Computed values

With HISS, we obtain for a (001) slab of Au2Ga5 (about 10 Å thick (on the ordered crystal's own axes)) a calculated energy band gap of 0.0 eV.
With HSEsol, we obtain for Mn2Fe4GeGa (Amm2, orthorhombic) a calculated energy band gap of 0.0 eV.
Calculations on NbCoP (Pnma, orthorhombic) with DFT-LDA yield a calculated energy band gap of 0.0 eV.
Calculations on a (100) slab of CaMgBi (I4/mmm, tetragonal) (9.0 Å film) with DFT-LDA yield a calculated energy band gap of 0.0 eV.
With WC, we obtain for CaCo2Sn2 (I4/mmm) a calculated energy band gap of 0.0 eV.
With HISS, we obtain for the (100) surface of In2GaAlTe4 (C2) (7.0 Å film) a calculated energy band gap of 2.0 eV.
Calculations on CrRh (P4/mmm) with GGA-PBEsol yield a calculated energy band gap of 0.0 eV.
With HSE, we obtain for a (100) slab of ScZr2In3 (Cmmm, orthorhombic) (4.4 Å film) a calculated energy band gap of 0.0 eV.
With BEEF-vdW, we obtain for SrGeOSe2 (P212121, orthorhombic) a calculated energy band gap of 2.5 eV. When it is measured, the band gap is 3.16 eV (UV-vis diffuse reflectance).
Calculations on the (10-10) surface of Na3Ba3AsSb2 (P-62m) (21.6 Å film) with r²SCAN yield a calculated energy band gap of 0.9 eV.
With HSE, we obtain for Mn4Co3Ni (Fmm2) a calculated energy band gap of 0.0 eV.
With GGA-PBEsol, we obtain for a (110) slab of WPt4 (I4/m, tetragonal) (13.2 Å film) a calculated energy band gap of 0.0 eV.
Calculations on a (110) slab of Ti3Ru (Fm-3m, cubic) (4.4 Å film) with GGA-PBEsol yield a calculated energy band gap of 0.0 eV.
With GGA-PBEsol, we obtain for the (110) surface of Ba2SrMg (P4/mmm) (12.2 Å film) a calculated energy band gap of 0.0 eV.
With GGA-PBEsol, we obtain for a (100) slab of Hf2Nb3TiC6 (C2/m, monoclinic) (14.3 Å film) a calculated energy band gap of 0.0 eV.
With r2SCAN+D3(BJ)-ATM, we obtain for a (10-10) slab of TiCu2 (P6/mmm, hexagonal) (10.9 Å film) a calculated energy band gap of 0.0 eV.
With HSE, we obtain for SrPdIn4 (P21/m, monoclinic) a calculated energy band gap of 0.0 eV.
Calculations on AgC4N3 (Ima2, orthorhombic) with HLE16 yield a calculated energy band gap of 3.9 eV.
Calculations on ZrCrAlC (P-6m2, hexagonal) with HSE yield a calculated energy band gap of 0.0 eV.
Calculations on a (110) slab of WMoGe4 (P4/mmm, tetragonal) (11.7 Å film) with HSEsol yield a calculated energy band gap of 0.0 eV.
Calculations on the (100) surface of CeIrGe3 (I4mm) (4.4 Å film) with GGA-PBEsol yield a calculated energy band gap of 0.0 eV. As measured, bulk CeIrGe3 (I4mm) has a band gap of 0 eV (a metal, no gap).
With HSE, we obtain for Pt8PdAl2 (C2/m, monoclinic) a calculated energy band gap of 0.0 eV.
Calculations on Ag2Cu3 (R-3m) with MS-PBEl yield a calculated energy band gap of 0.0 eV.
With HISS, we obtain for a (100) slab of GaAlBAs3 (Imm2, orthorhombic) (5.6 Å film) (remark: doubtful: the run may have ended in a false, metastable or unconverged electronic or spin state) a calculated energy band gap of 0.0 eV.
With GGA-PBEsol, we obtain for a (10-10) slab of PtNi3 (R-3m, rhombohedral) (6.8 Å film) a calculated energy band gap of 0.0 eV.
Calculations on a (010) slab of Ta5Mo3 (C2/m, monoclinic) (8.0 Å film) with HSE yield a calculated energy band gap of 0.0 eV.
Calculations on Ti2Pt2GaSb (I-42d) with TASK yield a calculated energy band gap of 1.1 eV.
With M05, we obtain for Au2GeO3 (Cc) a calculated energy band gap of 2.6 eV.
Calculations on a (001) slab of KInS (Cmcm, orthorhombic) (6.0 Å film) with GGA-PBEsol yield a calculated energy band gap of 1.6 eV.
Calculations on a (100) slab of BiSb3Se6 (P21/m, monoclinic) (11.4 Å film) with HISS+SOC yield a calculated energy band gap of 1.2 eV.
Calculations on Cs7NaTe8 (Cm, monoclinic) with GW (G0W0 from PBEsol) yield a calculated energy band gap of 2.0 eV.
Calculations on BaCaWO3F4 (Cc, monoclinic) with HSE yield a calculated energy band gap of 5.0 eV.